Computed values

| compound | symmetry | system | functional | result | expt. |
|---|---|---|---|---|---|
| cubic sodium antimonide | - | +1% strain applied along the [001] axis | HSE06 | calculated minimum vertical band gap 1.081 eV; energy relative to the unstrained structure -0.059 meV/atom; applied uniaxial stress (σ > 0 for tension) 0.097 GPa | Na3Sb (hexagonal, Na3As type, P63/mmc): band gap = 1.1 eV (n-type) |
| triclinic HgHBr | P1, #1 | - | HSE06+D3(BJ) | calculated minimum vertical band gap 2.965 eV | - |
| tetragonal In$_{5}$P$_{4}$Sb | I$\bar{4}$m2, #119 | - | LC-ωPBE | calculated minimum vertical band gap 5.470 eV | - |
| orthorhombic ZrO$_{2}$ (zirconia) | Pbca, #61 | in the SnO$_{2}$ lattice | HSE06 | calculated minimum vertical band gap 5.593 eV | unstrained ZrO2 (monoclinic, P21/c): smallest direct gap = 5.3 eV (electron energy loss spectroscopy) |
| rhombohedral Cd$_{2}$Sn$_{2}$S$_{3}$Se | R3m, #160 | in the Pb$_{2}$Sn$_{2}$S$_{3}$Se lattice | HSE06 | calculated minimum vertical band gap 0.984 eV | - |
| tetragonal InAl$_{2}$P$_{2}$As | I$\bar{4}$m2, #119 | -3.6% strain applied along the [110] axis | MS2 | calculated minimum vertical band gap 2.084 eV | - |
| trigonal MgZn$_{5}$O$_{6}$ | P$\bar{3}$m1, #164 | +1% strain applied along the [0001] axis | HSE06 | calculated minimum vertical band gap 3.093 eV | - |
| beta-Ga2Se3 | Cc | +1.5% biaxial strain in the (010) plane | r²SCAN | calculated minimum vertical band gap 1.542 eV | unstrained Ga2Se3 (β, Cc): band gap = 1.98 eV (300 K, electrical) |
| rhombohedral Ag$_{3}$TaS$_{3}$Te | R3m, #160 | - | N12-SX | calculated minimum vertical band gap 2.987 eV | - |
| epsilon-indium monoselenide | P$\bar{6}$m2, #187 | - | M06-HF | calculated minimum vertical band gap 5.882 eV | band gap = 1.31 eV (4 K, near-band-edge photoluminescence peak) |
| rhombohedral ZnSnSe$_{3}$ | R$\bar{3}$, #148 | - | TASK | calculated minimum vertical band gap 1.496 eV | - |
| ZB gallium arsenide | - | shear strain of +1.5% between the [110] and [001] directions | PBEsol | calculated minimum vertical band gap 0.356 eV | unstrained GaAs (cubic, F-43m): band gap = 1.42 eV (direct) |